Computed values

Q: What does PBE+D3(BJ) give for a 2D sheet of 1T-HfSe2 (5-layer-thick film)?
A: The calculated band gap Eg is 0.34 eV.
Measurements on bulk HfSe2 (CdI2-type layered hexagonal, P-3m1) find a band gap of 1.22 eV (single crystal, 300 K, optical absorption).

Q: What does PBE give for monoclinic ordered In0.6Ga0.4P0.6As0.4 (Cm, monoclinic)?
A: The calculated band gap Eg is 0.17 eV.

Q: What does r2SCAN give for the monoclinic C1 N3 Zr4(010) surface (C2/m, monoclinic) (4.8 Å thick layer)?
A: The calculated band gap Eg is 0.00 eV.

Q: What does PBE+D3(BJ) give for orthorhombic NaBF4?
A: The calculated band gap Eg is 8.30 eV.

Q: What does PBE give for monoclinic B5 Ga1 In2 N8 (Pm, monoclinic)?
A: The calculated band gap Eg is 0.89 eV.

Q: What does rev-vdW-DF2 give for monoclinic Ag1 In1 (C2/m, monoclinic)?
A: The calculated band gap Eg is 0.00 eV.

Q: What does HSEsol give for orthorhombic Ca2 O5 S1 Ti2 (Amm2, orthorhombic)?
A: The calculated band gap Eg is 3.09 eV.

Q: What does HSE06@PBE give for rhombohedral ordered In0.5Al0.5N (R3m, rhombohedral)?
A: The calculated band gap Eg is 1.93 eV.
In experiments on In0.5Al0.5N (alloy, wurtzite, P63mc), the optical gap is 2.56 eV (film, sputtered on sapphire, degenerate n-type 10^20-10^21 cm-3, Burstein-Moss shifted).

Q: What does HSE06 give for monoclinic ordered Sn0.5Ge0.5Se (P2_1/m, monoclinic)?
A: The calculated band gap Eg is 1.12 eV.

Q: What does PBE0@PBE give for a 2D sheet of orthorhombic ordered GeTe0.5Se0.5 (Pmc2_1, orthorhombic) (3-layer-thick film)?
A: The calculated band gap Eg is 1.36 eV.

Task: estimate the LDA result for a 2D sheet of hexagonal B1 N1 (P-6m2, hexagonal) (3-layer-thick film).
Answer: calculated band gap Eg 4.24 eV
In experiments on B1 N1 (P-6m2), the optical gap is 6.1 eV (film, 1 layer, 10 K, deep-UV reflectance and photoluminescence).

Task: estimate the HSE06@PBE result for the trigonal As1 Ga3 P2(11-20) surface (P3m1, trigonal) (5.8 Å thick layer).
Answer: calculated band gap Eg 0.94 eV

Q: What does revPBE give for tetragonal Ba2 Nb1 O6 Sc1 (P4/mmm, tetragonal)?
A: The calculated band gap Eg is 0.50 eV.

Q: What does PBEsol give for monoclinic O6 Pb1 Si1 Zr1 (P2, monoclinic)?
A: The calculated band gap Eg is 2.20 eV.

Q: What does HSE06 give for the rhombohedral Al1 Li1 S2(11-20) surface (R3m, rhombohedral) (11.3 Å thick layer)?
A: The calculated band gap Eg is 3.22 eV.

Task: estimate the LDA result for a 2D sheet of rhombohedral As1 Bi1 Se1 Te2 (R3m, rhombohedral) (2-layer-thick film).
Answer: calculated band gap Eg 0.44 eV

Task: estimate the HSE06+D3(BJ) result for a 2D sheet of rhombohedral Cd1 I2 (R3m, rhombohedral) (2-layer-thick film).
Answer: calculated band gap Eg 3.30 eV
In experiments on bulk Cd1 I2 (phase not stated), the band gap is 3.1 eV (bulk).

Q: What does HSE06@PBE give for the tetragonal ordered Sn0.5Ge0.5Se0.5Te0.5(110) surface (P4mm, tetragonal) (8.9 Å thick layer) (remark: doubtful: the step to a band edge, which was taken from another method's bands, may not hold here)?
A: The calculated band gap Eg is 0.85 eV.

Q: What does PBE+D3(BJ) give for a sheet of WMoS3Se (Cm) (3 layers)?
A: The calculated band gap Eg is 0.52 eV.

Task: estimate the PBE result for monoclinic ordered ZrSi1.5Ge0.5 (Pm, monoclinic).
Answer: calculated band gap Eg 0.00 eV

Q: What does WC give for monoclinic ordered Sn2SbBr0.5Cl0.5 (P2/m, monoclinic)?
A: The calculated band gap Eg is 0.00 eV.

Q: What does HSE06 give for CuPt-ordered In0.5Al0.5P?
A: The calculated band gap Eg is 2.12 eV.
Experimentally, In0.5Al0.5P (zincblende random alloy, F-43m) has a smallest direct gap of 2.6 eV (film, low-temperature optical absorption).

Q: What does LDA give for the (11-20) surface of CdHgTe2 (P3m1) (6.9 Å film)?
A: The calculated band gap Eg is 1.28 eV.

Task: estimate the PBE0@PBE result for orthorhombic As2 Cd1 Rb1 Y1 (Cmc2_1, orthorhombic).
Answer: calculated band gap Eg 2.04 eV